Simulation summary

Q: What does GW (G0W0 from PBE) give for ordered Na0.5Li0.5CuSe [#99]?
A: The theoretical minimum direct energy gap is 0.858 eV.

Q: What does GGA-PBEsol give for HfO2 [Pca21] (+2% uniaxial strain along [100], other dimensions held)?
A: The theoretical minimum direct energy gap is 4.450 eV.
As measured, unstrained HfO2 (phase not stated) has a smallest direct gap of 5.9 eV.

Q: What does GGA-PBE give for silicon dioxide (SiO2) [#74] (+1.6% biaxial strain parallel to (100), zero out-of-plane strain)?
A: The theoretical minimum direct energy gap is 5.277 eV.
When unstrained SiO2 (P42/mnm) is measured, the optical gap is 8.75 eV (single crystal, 290 K, optical absorption threshold).

Task: estimate the GGA-PBE result for theta-aluminium oxide (ε_biax = +1.6% in the (001) plane).
Answer: theoretical minimum direct energy gap 4.417 eV
Experimentally, unstrained Al2O3 (α (sapphire), R-3c) has a band gap of 8.8 eV.

Task: estimate the GW (G0W0 from PBEsol) result for gallium(III) nitride (GaN) [#194].
Answer: theoretical minimum direct energy gap 2.862 eV
As measured, GaN (P63mc) has a band gap of 3.39 eV (bulk).

Task: estimate the GGA-PBE result for O6PbSnTi2 [#123] (P = 3 GPa).
Answer: theoretical minimum direct energy gap 1.203 eV

Q: What does LDA give for WSTe [P63mc]?
A: The theoretical minimum direct energy gap is 1.483 eV.

Task: estimate the LDA result for MgZnO2 [P3m1] (-0.8% uniaxial strain along [0001]).
Answer: theoretical minimum direct energy gap 1.953 eV
As measured, MgZnO2 (alloy, P63mc) has a band gap of 4.5 eV (film).

Task: estimate the HSE result for rhombohedral barium titanium oxide (ε_biax = +3% in the (0001) plane).
Answer: theoretical minimum direct energy gap 4.743 eV
As measured, unstrained BaTiO3 (P4mm) has a smallest direct gap of 3.05 eV (298 K, optical absorption).

Q: What does HSE06@PBE give for aluminum orthoborate (AlBO3) [#167] (with the lattice vectors of GaBO3)?
A: The theoretical minimum direct energy gap is 6.943 eV.

Task: estimate the GW (G0W0 from PBE) result for calcium phosphide (Ca3P2) [#164] (uniaxial [11-20] strain of +1%).
Answer: theoretical minimum direct energy gap 2.338 eV

Task: estimate the HSE06@PBE result for ordered Hf0.5Zr0.5GeO4 [#3] (+1% biaxial strain parallel to (100), zero out-of-plane strain).
Answer: theoretical minimum direct energy gap 5.320 eV